At the DFT-HSE06 level, C2 N2 Ti1 W3 (space group P3m1) shows a volume of 10 Å3/atom.
At the PET-MAD-S 1.6 (machine-learned potential) level, ordered Hf0.125Ti0.875O2 (space group P1) shows a volume of 11 Å3/atom.
At the DFT-r2SCAN level, C3 Ga2 Hf5 (space group R-3m) ((10-10) in-plane biaxial strain of -1.6%) shows a volume of 15 Å3/atom.
According to DFT-r2SCAN, Ge1 Y1 (space group F-43m) has a volume of 35 Å3/atom.
According to vdW-DF-cx, Ge1 N8 Si2 Sn3 (space group Cm) (at a pressure of 10 GPa) has a volume of 11 Å3/atom.
According to DFT-PBEsol, Co1 In2 Ni1 Sn2 (space group R3m) ((11-20) in-plane biaxial strain of +1.6%) has a volume of 19 Å3/atom.
According to DFT-PBEsol, Cd2 Mn2 S1 Se3 (space group P1) has a volume of 25 Å3/atom.
According to DFT-PBEsol, Pd5AuAgIn5 (space group Cm) has a volume of 20 Å3/atom.
According to DFT-PBEsol, orthorhombic CsPbBr3 (space group Pnma) has a volume of 37 Å3/atom. In experiments on it, the volume is 39.83 Å³/atom (diffraction).
According to DFT-r2SCAN, Au2 C3 Ga2 (space group R3m) has a volume of 14 Å3/atom.
At the DFT-PBEsol level, Cd7 Se1 Te7 Zn1 (space group R3m) ((0001) in-plane biaxial strain of +2%) shows a volume of 34 Å3/atom.
According to PET-OMAD-S (machine-learned potential), Cs2NaZnF6 (space group Fm-3m) has a volume of 16 Å3/atom.
According to DFT-PBEsol, Co1 Ru1 Si4 (space group R-3m) (at a pressure of 5 GPa) has a volume of 13 Å3/atom.
At the PET-OMAD-S (machine-learned potential) level, FeSbTe (space group P21/c) (+2.25% uniaxial strain along [100]) shows a volume of 20 Å3/atom.
According to r2SCAN+D3(BJ), C14H14Cl2HgN2O (space group P-1) (at a pressure of 3 GPa) (remark: doubtful: the cell isn't fully relaxed) has a volume of 9 Å3/atom. When C14H14Cl2HgN2O (P-1) at ambient pressure is measured, the volume is 11.55 Å³/atom (293 K, diffraction).
At the DFT-PBEsol level, LiZn2ScO4 (space group I-4) shows a volume of 12 Å3/atom.
At the DFT-PBEsol level, Al1 Co2 Si1 (space group Fm-3m) (FM spin arrangement) shows a volume of 11 Å3/atom.
According to r2SCAN+rVV10, GeAs4S7 (space group P-3m1) has a volume of 20 Å3/atom.
According to PET-OMAD-S (machine-learned potential), Ag1 Cu1 Zn4 (space group C2/m) (remark: doubtful: it relaxed to a cell whose proportions differ from the given one's by over 8%) has a volume of 14 Å3/atom.
According to DFT-PBEsol, Ag8 F6 S1 (space group R-3) has a volume of 16 Å3/atom.
According to DFT-PBEsol, Bi1 Cl6 Li2 Tl1 (space group R-3) has a volume of 28 Å3/atom.
At the SevenNet-0 (machine-learned potential) level, Co3PtCu (space group R3m) (at 5 GPa) shows a volume of 12 Å3/atom.
At the PET-MAD-S 1.6 (machine-learned potential) level, Ag1 Nb4 Ru5 (space group C2/m) shows a volume of 16 Å3/atom.
According to PET-MAD-S 1.6 (machine-learned potential), Cd1 F6 Na2 Zn1 (space group Fm-3m) has a volume of 14 Å3/atom.